PBE gives diamond-cubic germanium a K$_0$ of 59 GPa. Experiment gives it a bulk modulus of 77 GPa (diamond cubic).
HSE06 predicts that wurtzite MgTe [P63mc] has a calculated VBM–CBM gap of 3.28 eV. When it is measured, the band gap is 3.49 eV (β, wurtzite, direct).
r2SCAN gives L12 PdPt$_3$ a θ$_D$ from the mean sound velocity of 242.5 K.
PBEsol predicts that In$_4$GaAlN$_6$ [Cm] has an atomic volume of 13.8 Å3/atom.
PBEsol+D3(BJ) predicts that ordered Sn$_{0.5}$Si$_{0.25}$Ge$_{0.25}$O$_2$ [Cmmm] has a calculated VBM–CBM gap of 1.19 eV.
PBE0@PBE gives the ordered Cd$_{0.5}$Zn$_{0.5}$Te (11$\bar{2}$0) surface [P3m1] (slab thickness = 8.8 Å) a calculated VBM–CBM gap of 3.20 eV.
r2SCAN predicts that the Sc$_2$Ni$_2$Sn (100) surface [P4/mbm] (slab thickness = 7.1 Å) has an average DOS within approximately ±0.2 eV of the Fermi level of 0.656 states/eV per atom.
PBEsol gives a Ga-for-Zn substitution (site 2 of 2) in 4H-zinc sulfide [P6$_3$mc] (+1.6% (0001) epitaxial strain, dopant fraction 1/16) a substitution energy E$_{sub}$ of 1.50 eV.
HSE06@PBE gives the wurtzite aluminum nitride (10$\bar{1}$0) surface [P6$_3$mc] (slab thickness = 8.1 Å) an electron affinity of 2.78 eV. Experimentally, AlN (wurtzite, P63mc) has an electron affinity of 1.9 eV (298 K).
PBE+D3(BJ) predicts that ordered AgAl$_{0.75}$Ga$_{0.25}$OSe [R3m] has a mass density of 5.951 g/cm^3, a mean distance to the closest neighbouring atom of 2.325 angstrom, an a of 5.958 angstrom, a unit cell dimension c of 26.20 angstrom, a mean nearest-neighbour (NN) distance of aluminum for a coordination number of 3 of 1.829 angstrom and a mean nearest-neighbour (NN) distance of gallium for a coordination number of 3 of 1.942 angstrom.
PBE predicts that the ordered Cd$_{0.5}$Hg$_{0.5}$Te (11$\bar{2}$0) surface [R3m] (slab thickness = 7.0 Å) has an electron affinity of 4.13 eV.
PBEsol gives nickel trialuminide (NiAl$_3$) [C2/m] an a of 8.856 angstrom, a unit-cell edge length b of 2.797 angstrom, a unit cell dimension c of 4.599 angstrom, a mass density of 4.164 g/cm^3, a mean distance to the closest neighbouring atom of 2.564 angstrom and a lattice angle β of the conventional cell of 102.2 deg. Measurements on NiAl3 (Pnma) find a density of 3.957 g/cm³ (X-ray).